Q: What does PBE give for Sc4InAl2N7 [R3m] (-0.75% uniaxial strain along [1-100])?
A: The mean atomic volume is 10.8 A^3/atom.

Q: What does PBEsol give for CaIn2Te4 [No. 82]?
A: The mean atomic volume is 34.7 A^3/atom.

When unstrained Si (Ia-3) is measured, the volume is 18.26 Å³/atom (diffraction).
Q: What does SCC-DFTB (tight binding) give for BC8 Si (biaxially strained by -1.5% in the (001) plane)?
A: The mean atomic volume is 18.1 A^3/atom.

Task: estimate the PBEsol result for CaSrBi [No. 44].
Answer: mean atomic volume 35.1 A^3/atom

Q: What does GFN1-xTB (tight binding) give for ordered Si0.5Ge0.5 [No. 194]?
A: The mean atomic volume is 18.6 A^3/atom.

Task: estimate the GFN1-xTB (tight binding) result for Pb5STe4 [I4/mmm].
Answer: mean atomic volume 28.7 A^3/atom

Q: What does SevenNet-l3i5 (machine-learned potential) give for CdZn2O3 [No. 156]?
A: The mean atomic volume is 13.8 A^3/atom.

Q: What does PBEsol give for YScAlN3 [P2/c] (at 5 GPa)?
A: The mean atomic volume is 11.1 A^3/atom.

Task: estimate the LDA result for PbCdTe2 [No. 8].
Answer: mean atomic volume 29.5 A^3/atom

Q: What does PBE give for Cu2TaNbO6 [No. 146] (at a pressure of 6 GPa)?
A: The mean atomic volume is 11.0 A^3/atom.

Q: What does MACE-MPA-0+D3(BJ) (machine-learned potential) give for GaAl6P7 [No. 160] (under uniaxial strain of +3% in the [1-100] direction)?
A: The mean atomic volume is 20.4 A^3/atom.

Task: estimate the PBE+U result for Pb2ZnS2Se [P3m1].
Answer: mean atomic volume 24.4 A^3/atom

Q: What does PBE give for InGaAsSb [P3m1] (+0.5% biaxial strain in the (0001) plane)?
A: The mean atomic volume is 30.3 A^3/atom.

Task: estimate the PBEsol result for Nb2W2CN [P4mm].
Answer: mean atomic volume 12.5 A^3/atom

Task: estimate the SevenNet-l3i5 (machine-learned potential) result for PdCo3GeSi3 [Pm].
Answer: mean atomic volume 12.9 A^3/atom

Measurements on Ni (Fm-3m) find a volume of 10.94 Å³/atom (diffraction).
Task: estimate the PBE result for hcp Ni [No. 194].
Answer: mean atomic volume 10.9 A^3/atom